vdW-DF3-opt1 predicts that triclinic Al₂BrCl₂I₃ [P1, triclinic] has a volume of 30 Å^3/atom. PET-OMat-S (machine-learned potential) predicts that rhombohedral Mg₂SSe₄Zn₃ [R3m, rhombohedral] (+1.6% biaxial strain in the (10-10) plane) has an elastic strain energy of 3.556 meV atom⁻¹ and an average in-plane stress (tensile positive) of 1.454 GPa. r2SCAN predicts that hexagonal cobalt molybdenum nitride (CoMoN₂) [P6₃mc, hexagonal] has a total magnetic moment per atom of 0.7 μB/atom. PBEsol gives trigonal magnesium cadmium zinc oxide (MgCdZnO₃) [P3m1, trigonal] (-1.5% uniaxial strain along [1-100]) an elastic strain energy of 0.865 meV atom⁻¹ and a uniaxial stress (tension positive) of -1.188 GPa. PET-OMAD-S (machine-learned potential) predicts that Li2ZnSi [F-43m] has an E_form of -0.3 eV per atom. r2SCAN gives monoclinic Hg₂LiO₂Se₂Tl [C2, monoclinic] an E_form of -0.6 eV per atom. PBEsol gives B2 VRu [Pm-3m] a volume of 13 Å^3/atom. In the lab, VRu (Pm-3m) shows a volume of 13.37 Å³/atom (diffraction). optB88-vdW gives In4NSbPAs [Cm] (-0.75% uniaxial strain along [010]) a volume of 27 Å^3/atom. r2SCAN predicts that α-Sn [Fd-3m] (+2% biaxial strain in the (111) plane) has a density of states within about 0.2 eV of the Fermi energy of 0.052 states/eV per atom, an elastic strain energy of 7.716 meV atom⁻¹ and an average in-plane stress (tensile positive) of 1.704 GPa. HSE06 predicts that tetragonal intermetallic MoAl₄ [I4/m, tetragonal] has an E_form of -0.2 eV per atom. PBEsol predicts that rhombohedral yttrium indium selenide (YInSe₂) [R3m, rhombohedral] has a GH of 21.15 GPa, a Hill-averaged Young's modulus of 54.22 GPa, a C11 of 66.42 GPa, a C12 of 23.99 GPa and a C13 of 27.85 GPa. r2SCAN-L gives tetragonal intermetallic TiNb₂Mn₃ [P4/mmm, tetragonal] (+0.5% uniaxial strain along [100]) a total magnetic moment per atom of 0.1 μB/atom.